DFT (r2SCAN) run on KNaCr2O4 [Imma] finished: volume = 11 Å³ per atom
DFT (PBE) run on Li2BaZnSbAs [C2/m, monoclinic] finished: volume = 24 Å³ per atom
r2SCAN+U run on Na2CuNiF6 [P21/c, monoclinic] finished: volume = 11 Å³ per atom
DFT (r2SCAN) run on Pd2InGa [P4/mmm] finished: volume = 16 Å³ per atom
hybrid DFT (HSE06) run on RbCdBr3 [P63/mmc, hexagonal] finished: volume = 35 Å³ per atom
r2SCAN+rVV10 run on La6PtI10 [P-1, triclinic] finished: volume = 42 Å³ per atom
r2SCAN+rVV10 run on Rb2Tl2In [P1, triclinic] finished: volume = 38 Å³ per atom
DFT (r2SCAN) run on Li2TeCl6 [P-31m, trigonal] finished: volume = 23 Å³ per atom
DFT (PBE) run on CuS [C2/m, monoclinic] finished: volume = 16 Å³ per atom [lab value: CuS (P63/mmc): volume 16.97 Å³/atom (diffraction)]
DFT (PBE) run on ScCuSn [F-43m], no spin finished: volume = 20 Å³ per atom
DFT (PBE) run on MoAl5 [R-3c, rhombohedral] finished: volume = 16 Å³ per atom [lab value: volume 15.47 Å³/atom (diffraction)]
r2SCAN+U run on YFeF6 [R-3, rhombohedral] finished: volume = 16 Å³ per atom
hybrid DFT (HSE06) run on MgCO3 [R32] finished: volume = 10 Å³ per atom [lab value: MgCO3 (R-3c): volume 9.31 Å³/atom (297 K, diffraction)]
r2SCAN+rVV10 run on Li3Mg5PbSb3 [R3m] finished: volume = 25 Å³ per atom
DFT (PBE) run on Rb2NaInSb2 [Ibam, orthorhombic] finished: volume = 38 Å³ per atom
r2SCAN+U run on Sr3CrO5 [I4cm, tetragonal] finished: volume = 15 Å³ per atom